Calculated properties

[r2SCAN] Li2AgAl intermetallic in F-43m, neutral silver-on-lithium antisite (Ag_Li) (next to 4 Al and 4 Li), 32-atom cell, from the pure elements (remark: doubtful): ΔEf = 0.07 eV
[PBE] ScMnAu4 intermetallic in C2/m, (010) face, 5.4 Å film: average nearest-neighbor distance = 2.771 Å, slab thickness between the outermost nuclei = 3.542 Å, shortest interatomic distance = 2.733 Å
[SCC-DFTB (tight binding)] Ag (elemental silver), (110) face, 7.2 Å film: surface energy γ = 1.27 J/m^2; vs experimental value: Ag (Fm-3m): mean surface energy 1.086 J/m²
[HSE06@PBE] ordered GeS0.5Se0.5 in P21/m, nanosheet, 2 layers: calculated E_gap = 1.75 eV; vs experimental value: bulk GeS0.5Se0.5 (alloy, Pnma): band gap 1.38 eV (polarised absorption and photoreflectance)
[r2SCAN] Al2GaN3 in I4/mmm, C substituting for N (next to 2 Al and 4 Ga), 1 in 15: net spin magnetisation per cell = 1 μB, largest atomic spin magnetic moment = 0.195 μB
[MACE-MPA-0 (machine-learned potential)] ordered Sc0.8In0.2N in R-3m: stiffness matrix element C44 = 110.0 GPa, ν_VRH = 0.218
[revTPSS] PbSnSSe in R3m, (11-20) surface, 4.2 Å film (remark: doubtful: it includes the strain energy of another functional's geometry): surface energy γ = 0.18 J/m^2
[r²SCAN+D3(BJ)] Bi2Sb2Se3Te3 in Cm, (010) face, 8.4 Å film: conduction band minimum below the vacuum level = 4.09 eV
[MACE-MPA-0 (machine-learned potential)] IrO2 in P42/mnm: formation energy per atom = -0.94 eV atom⁻¹; vs experimental value: formation enthalpy -242 kJ/mol
[LDA] Ti3CN2 in P-3m1: mean density of states in a window of roughly ±0.4 eV centred on EF = 0.372 states/eV per atom
[PBEsol] L10 MnGa in P4/mmm: mean density of states in a window of roughly ±0.2 eV centred on EF = 0.462 states/eV per atom, mean carrier speed at the Fermi energy = 5.264 10⁵ m/s, spin polarization near the Fermi level = -26.40 %, largest atomic spin magnetic moment = 2.374 μB
[AM05] Ba2N in R-3m, (10-11) surface, 16.8 Å film: work function = 0.15 eV
[PBEsol] InAl2SbAs2 in Imm2, (100) surface, 6.3 Å film: ionization energy = 4.94 eV
[PBE0+D3(BJ)] BaSrZr2O6 in P4/mmm: calculated E_gap = 5.47 eV
[PBEsol] HgZn2Se3 in Imm2, (100) surface, 4.1 Å film: conduction band minimum below the vacuum level = 3.78 eV
[PBE] InGa2Al2SbAs4 in Cm: mean nearest-neighbour (NN) distance of antimony for a coordination number of 4 = 2.659 Å, mean nearest-neighbour (NN) distance of arsenic for a coordination number of 4 = 2.546 Å